Calculated properties

crystal; symmetry; case; observed; theory; remark; result
HfZrSe4; R-3m; -; -; GGA-PBE; -; enthalpy of formation -1.0 eV/atom
ordered Zn0.5Hg0.5S0.5Se0.5; R3m; +1% uniaxial deformation along [11-20]; -; GGA-PBEsol; -; "ΔE vs. the undeformed cell 0.395 meV atom⁻¹; applied uniaxial stress (σ > 0 for tension) 0.570 GPa"
AuCsTe; Pmma; -2.4% (001) biaxial strain; unstrained AuCsTe (Pmma): volume = 39.55 Å³/atom (diffraction); PET-OMat-S+D3(BJ) (machine-learned potential); -; volume per atom 38 Å³ per atom
Al2LaO6Y; P4/mmm; under 5 GPa pressure; -; HSE06@PBE; -; calculated smallest direct gap 5.337 eV
CuAu-ordered In0.5Ga0.5Sb; -; shear strain of +3.6% between the [110] and [001] directions; -; GGA-PBE; -; lowest zone-centre optic mode frequency (negative when imaginary) 44.13 cm^-1
NbO5W; Amm2; -; -; GGA-PBE; -; "mass per unit volume 6.134 g/cc; average nearest-neighbour interatomic distance 1.928 Å; lattice constant a 3.851 Å; lattice parameter b 3.831 Å; lattice parameter c 13.09 Å; mean distance between the niobium site and the 6 closest atoms 2.025 Å"
S5SeW3; -; sheet; -; TPSS; doubtful; VBM depth below vacuum 5.5 eV
ordered In0.25Ga0.75Te; P3m1; +0.5% uniaxial deformation along [1-100]; -; HSE06@PBE; -; calculated energy gap 0.6 eV
CHfNZr; Pmm2; -; -; MACE-MPA-0 (machine-learned potential); -; volume per atom 12 Å³ per atom
HfS2Se2Sn; -; sheet, in-plane uniaxial ε = -1%, ⊥ shortest lattice translation; -; r²SCAN; -; in-plane lateral strain 0.226 %
AuNi3; Imm2; +1.5% (010) biaxial strain; -; EAM (force field); -; volume per atom 13 Å³ per atom
N2OZr2; P1; -; -; GGA-PBE; -; calculated energy gap 2.0 eV
Nb3Mo5; C2/m; -; -; PET-MAD-S 1.6 (machine-learned potential); without LO-TO splitting; highest Γ-point phonon frequency 214 cm^-1
Ga5InN6; P3m1; +3% biaxial strain parallel to (0001), zero out-of-plane strain; -; HSE06@PBE; -; calculated smallest direct gap 1.762 eV
FeNi6Pt; Cmcm; -; -; GGA-PBE; -; "DOS near E_F (about ±0.4 eV) 1.124 states/eV per atom; electron spin polarization in an energy window around E_F -56.71 %; largest atomic spin magnetic moment 2.854 μ_B"
Ga5AlAs6; C222; -; -; r2SCAN+D3(BJ); doubtful: it includes the strain energy of another functional's geometry; enthalpy of formation -0.5 eV/atom
manganese(II) fluoride (MnF2); -; sheet; -; GGA-PBE; without LO-TO splitting; highest Γ-point phonon frequency 364 cm^-1
ordered Cs2Hf0.5Zr0.5I6; R-3m; -1% (10-10) biaxial strain; -; PET-OMat-S (machine-learned potential); -; "ΔE vs. the undeformed cell 0.466 meV atom⁻¹; ⟨σ_∥⟩ (tension positive) -0.159 GPa"
wurtzite silicon carbide; -; +0.8% (10-10) biaxial strain; -; PET-OMAD-S (machine-learned potential); -; "ΔE vs. the undeformed cell 2.141 meV atom⁻¹; ⟨σ_∥⟩ (tension positive) 4.117 GPa"
CoTi; Pm-3m; on the lattice of CoFe; -; GGA-PBEsol; doubtful; DOS near E_F (about ±0.2 eV) 1.185 states/eV per atom
Bi2InN3; P-3m1; -; -; PET-MAD-S 1.6 (machine-learned potential); -; lowest zone-centre optic mode frequency (negative when imaginary) -112.6 cm^-1
scandia (Sc2O3); R-3; -; Sc2O3 (Ia-3): band gap = 6.3 eV; GGA-PBEsol; -; calculated smallest direct gap 4.149 eV
LaOI; P4/nmm; -; a = 4.144, c = 9.126 Å (PbFCl type); GGA-PBEsol; -; "mass per unit volume 6.007 g/cc; average nearest-neighbour interatomic distance 2.732 Å; lattice constant a 4.116 Å; lattice parameter c 9.196 Å; mean distance between the iodine site and the 13 closest atoms 3.780 Å"
α-beryllium iodide; -; -; -; PBE0@PBE; -; calculated energy gap 5.5 eV
half-Heusler HfNiSn; F-43m; -; -; r²SCAN; -; average electron effective mass 0.53 m_0
As7Mg6Ni16; Fm-3m; -; -; GGA-PBE; -; largest atomic spin magnetic moment 0.000 μ_B
PTO (PbTiO3); Pm-3m; under 8 GPa pressure; -; BLYP; -; lowest zone-centre optic mode frequency (negative when imaginary) -138.2 cm^-1
GeS2Te2W; P3m1; fixed SnWS2Te2 cell; -; GGA-PBE; -; DOS near E_F (about ±0.2 eV) 0.654 states/eV per atom
ordered LiTa0.5Nb0.5O3; C2/m; -; -; DFT-LDA; -; volume per atom 11 Å³ per atom
AuCl6Li5; C2/m; -; -; GGA-PBE; -; average electron effective mass 0.96 m_0
ScB6N7; Fmm2; -; -; PET-OMat-S+D3(BJ) (machine-learned potential); -; volume per atom 9 Å³ per atom
Ti3CN2; P-3m1; +1% biaxial strain in the (0001) plane; -; GFN1-xTB (tight binding); -; volume per atom 10 Å³ per atom